Calculated properties

Task: estimate the PET-MAD-S 1.6 (machine-learned potential) result for the indium gallium aluminum phosphide InGaAlP<sub>3</sub> [Cm, no. 8] (remark: without LO-TO splitting).
Answer: highest zone-center phonon frequency 421 cm⁻¹

Task: estimate the SevenNet-0 (machine-learned potential) result for Pd2GeSi [P21/m] (remark: without LO-TO splitting).
Answer: highest zone-center phonon frequency 297 cm⁻¹

Task: estimate the GGA-PBE result for SiGe [P3m1, no. 156] (pressurized to 4 GPa) (remark: without LO-TO splitting).
Answer: highest zone-center phonon frequency 498 cm⁻¹
Measurements on Si0.5Ge0.5 (diamond-type random alloy, Fd-3m) find a highest zone-centre phonon of 490 cm⁻¹ (film, 300 K, Raman scattering).

Q: What does SevenNet-0 (machine-learned potential) give for the calcium hafnium tin oxide Ca<sub>2</sub>HfSnO<sub>6</sub> [Amm2, no. 38] (remark: without LO-TO splitting)?
A: The highest zone-center phonon frequency is 783 cm⁻¹.

Q: What does GGA-PBEsol give for HfSiS [P4/nmm, no. 129] (under biaxial strain of +1% in the (001) plane) (remark: without LO-TO splitting)?
A: The highest zone-center phonon frequency is 354 cm⁻¹.

Task: estimate the r2SCAN+rVV10 result for the indium telluride InTe [R3m, no. 160] (remark: without LO-TO splitting).
Answer: highest zone-center phonon frequency 206 cm⁻¹

Task: estimate the PET-OMAD-S (machine-learned potential) result for the Na-Mg-Sn compound Na<sub>2</sub>Mg<sub>5</sub>Sn<sub>3</sub> [I4/mmm, no. 139] (remark: without LO-TO splitting).
Answer: highest zone-center phonon frequency 260 cm⁻¹

Q: What does LDA give for Sn2CGe [P-4m2] (at 6 GPa) (remark: without LO-TO splitting)?
A: The highest zone-center phonon frequency is 527 cm⁻¹.

Task: estimate the GGA-PBEsol result for the barium yttrium niobium oxide Ba<sub>2</sub>YNbO<sub>6</sub> [Fm-3m, no. 225] (remark: without LO-TO splitting).
Answer: highest zone-center phonon frequency 805 cm⁻¹
In the lab, it shows a highest zone-centre phonon of 806 cm⁻¹ (powder, Raman).

Task: estimate the GGA-PBE result for the Hf-Ti-Ni-Sn compound HfTiNi<sub>2</sub>Sn<sub>2</sub> [Pmn2<sub>1</sub>, no. 31] (under biaxial strain of +1.5% in the (100) plane) (remark: without LO-TO splitting).
Answer: highest zone-center phonon frequency 244 cm⁻¹

Q: What does SevenNet-l3i5 (machine-learned potential) give for TaCr2 [P63/mmc] (at 20 GPa) (remark: without LO-TO splitting)?
A: The highest zone-center phonon frequency is 391 cm⁻¹.

Q: What does SevenNet-l3i5 (machine-learned potential) give for Cd<sub>2</sub>SeTe [P3m1, no. 156] (under biaxial strain of +1.5% in the (0001) plane) (remark: without LO-TO splitting)?
A: The highest zone-center phonon frequency is 161 cm⁻¹.